HSE06 predicts that Sb<sub>2</sub>Se<sub>2</sub>S in R3m has a calculated band-gap energy of 0.55 eV. Measurements on Sb2Se2S (alloy, Pnma) find a band gap of 1.25 eV (nanostructure, optical absorption).